First-principles data

* tetragonal GeHf₃O₈ (P4/mmm, no. 123): r²SCAN mean atomic volume 10.4 Å³/atom
* rhombohedral Al₂AsP (R3m, no. 160), +3% uniaxial strain along [0001]: GGA-PBE computed smallest valence-to-conduction band gap at the same k-point 1.928 eV
* tetragonal PbSeSnTe (P4/mmm, no. 123), -1.5% uniaxial strain along [100]: PET-MAD-S 1.6 (machine-learned potential) E_strain 0.788 meV atom⁻¹, uniaxial stress (+ tensile, − compressive) -0.552 GPa
* L12 Ni₃Pt: GGA-PBE (remark: doubtful: it includes the strain energy of another functional's geometry) ΔEf -0.05 eV atom⁻¹
* Ba2YNbO6 (Fm-3m), -0.5% biaxial strain in the (111) plane: PET-MAD-S 1.6+D3(BJ) (machine-learned potential) lowest q = 0 optical phonon frequency ν_opt (minus sign if imaginary) -91.91 cm⁻¹
* orthorhombic GeSn (I2₁2₁2₁, no. 24), -1.6% biaxial strain in the (001) plane: GGA-PBEsol mean atomic volume 28.0 Å³/atom
* rhombohedral MoNa₂O₆Sn (R3̄, no. 148): SCAN hole effective mass (harmonic mean over directions) 3.084 m₀
* rhombohedral InO₆Sc₂Y (R3, no. 146): GGA-PBEsol (remark: doubtful) hole effective mass (harmonic mean over directions) 2.895 m₀
* monoclinic B₂InN₄Y (P2/m, no. 10): WC computed smallest valence-to-conduction band gap at the same k-point 2.315 eV
* CoAg (P-6m2): GGA-PBEsol mean atomic volume 13.8 Å³/atom
* CdMg3O4 (Pm): GGA-PBEsol computed band gap Eg 1.71 eV
* monoclinic HfN₂Nb (Cm, no. 8), +2% biaxial strain in the (001) plane: PET-MAD-S 1.6 (machine-learned potential) mean atomic volume 11.6 Å³/atom
* tetragonal NbO₆Sr₂Zr (P4/mmm, no. 123), at 15 GPa: PET-OMat-S (machine-learned potential) mean atomic volume 13.0 Å³/atom
* rhombohedral C₅NbTa₂W₂ (R3̄m, no. 166), +3% biaxial strain in the (0001) plane: GGA-PBEsol cell parameter a 3.207 angstrom, c-axis length 37.28 angstrom, density 13.24 g/cm3, mean nearest-neighbour distance 2.217 angstrom, minimum first-shell distance around C 2.190 angstrom, distance from carbon to the furthest atom in its first coordination sphere 2.256 angstrom
* tetragonal CaF₂ (P4₂/mnm, no. 136), +1.2% biaxial strain in the (001) plane: GGA-PBE E_strain 1.416 meV atom⁻¹, average in-plane normal stress (+ tensile, − compressive) 1.194 GPa
* tetragonal N₃Ti₂Zr (I4/mmm, no. 139), +2% biaxial strain in the (001) plane: DFT-LDA density of states within about 0.2 eV of the Fermi energy 0.389 states/eV per atom, E_strain 16.56 meV atom⁻¹, average in-plane normal stress (+ tensile, − compressive) 12.70 GPa
* cubic Ge₂O₆ScTa (Fm3̄m, no. 225): r²SCAN mean atomic volume 12.9 Å³/atom
* rhombohedral BiNaO₂ (R3̄m, no. 166): MACE-MPA-0 (machine-learned potential) mean atomic volume 15.7 Å³/atom; vs lab value: BiNaO2 (C2/c): volume = 15.60 Å³/atom (diffraction)
* MoReSe₄, two-dimensional (2D) nanosheet, +3% biaxial strain in its plane: GGA-PBE work function φ 4.28 eV
* Mo2SSe3, sheet, -1.6% biaxial strain in its plane: GGA-PBEsol hole effective mass (harmonic mean over directions) 0.700 m₀, E_strain 8.027 meV atom⁻¹, average in-plane stress (tensile positive) -2.577 N/m
* cubic Ba₂O₆RuTi (Fm3̄m, no. 225): DFT-LDA computed band gap Eg 0.00 eV
* cubic NbRu₄Ti (F4̄3m, no. 216): rSCAN (remark: doubtful: it includes the strain energy of another functional's geometry) ΔEf -0.10 eV atom⁻¹
* tetragonal O₆Pb₃Ti (P4/mmm, no. 123): GGA-PBEsol cell parameter a 4.095 angstrom, c-axis length 8.122 angstrom, density 9.335 g/cm3, mean nearest-neighbour distance 2.144 angstrom
* rhombohedral Ca₂FeLaO₆ (R3̄, no. 148): GGA-PBE maximum site-projected spin moment 2.332 μB